Computed values

Calculations on CoAgAl2 (P4/mmm) with r²SCAN yield a mean atomic volume of 13.8 Å3/atom.
Calculations on LaAgGa2Al4 (P4/mmm) with r²SCAN yield a mean atomic volume of 19.6 Å3/atom.
With r²SCAN, we obtain for Ni7B3 (P63mc) a mean atomic volume of 8.9 Å3/atom.
Calculations on HfZrCu4Al2 (P-6m2) with r²SCAN yield a mean atomic volume of 15.1 Å3/atom.
With r2SCAN+rVV10, we obtain for RbSmCdCl6 (P-31c) a mean atomic volume of 32.0 Å3/atom.
With r2SCAN+U, we obtain for CsSrUBr6 (P-31c) a mean atomic volume of 45.7 Å3/atom.
Calculations on LuPt2Si (Pnma) with r²SCAN yield a mean atomic volume of 16.8 Å3/atom.
With r²SCAN, we obtain for Tl2MgHfO6 (R3) a mean atomic volume of 12.7 Å3/atom.
With r2SCAN+rVV10, we obtain for BaSr2SnCl8 (Pmmm) a mean atomic volume of 28.8 Å3/atom.
Calculations on TlSrInCl6 (P-31c) with r2SCAN+rVV10 yield a mean atomic volume of 31.3 Å3/atom.
Calculations on Cr2Ni9Pd (P4/mmm) with r²SCAN yield a mean atomic volume of 11.3 Å3/atom.
With r2SCAN+U+rVV10, we obtain for NaTl2MnCl6 (I4/m) a mean atomic volume of 25.1 Å3/atom.
With r²SCAN, we obtain for Y3Rh3In2Sn (Amm2) a mean atomic volume of 21.1 Å3/atom.
With r²SCAN, we obtain for Fr3SeF7 (P4/mbm) a mean atomic volume of 22.1 Å3/atom.
Calculations on La6RuIr2Cl3 (C2/m) with r2SCAN+rVV10 yield a mean atomic volume of 27.7 Å3/atom.
Calculations on Sr3Pt4Sn4 (I-43m) with r²SCAN yield a mean atomic volume of 26.1 Å3/atom.
Calculations on BaAu2SnSe4 (Ama2) with r2SCAN+rVV10 yield a mean atomic volume of 28.4 Å3/atom.
With r²SCAN, we obtain for BaPd2Sn (P63/mmc) a mean atomic volume of 26.0 Å3/atom.
With r2SCAN+U, we obtain for NH4Fe(HAsO4)2 (P-1) a mean atomic volume of 9.9 Å3/atom. As measured, it has a volume of 10.08 Å³/atom (298 K, diffraction).
Calculations on Cr2IrB2 (Pnnm) with r²SCAN yield a mean atomic volume of 10.2 Å3/atom.
Calculations on PbInS2Cl (P2_1/m) with r2SCAN+rVV10 yield a mean atomic volume of 26.8 Å3/atom.
Calculations on CsLa(NH2)4 (Cc) with r²SCAN yield a mean atomic volume of 13.5 Å3/atom.
With r²SCAN, we obtain for Pd3Au2Sn2 (C2/m) a mean atomic volume of 17.5 Å3/atom.
With r²SCAN, we obtain for Ti4InSnC2 (P-6m2) a mean atomic volume of 14.9 Å3/atom.